{"formula": "TiSiO4", "sg": "Cmmm", "case": "on the lattice of GeSiO4", "xc": "PBEsol", "calculated smallest valence-to-conduction band gap at the same k-point [eV]": 1.080}
{"formula": "SrPbAsI", "sg": "Pmm2, #25", "xc": "PBE+D3+SOC", "calculated smallest valence-to-conduction band gap at the same k-point [eV]": 0.944}
{"formula": "ordered Mg0.5Zn0.5O", "sg": "P-4m2, #115", "experiment": "Mg0.5Zn0.5O (alloy, P63mc): band gap = 4.5 eV (film)", "xc": "r2SCAN", "calculated smallest valence-to-conduction band gap at the same k-point [eV]": 2.510}
{"formula": "Bi2Te2S", "case": "isolated sheet, +3.6% uniaxial strain along the shortest lattice vector, other dimensions fixed", "xc": "HSE06", "calculated smallest valence-to-conduction band gap at the same k-point [eV]": 1.513}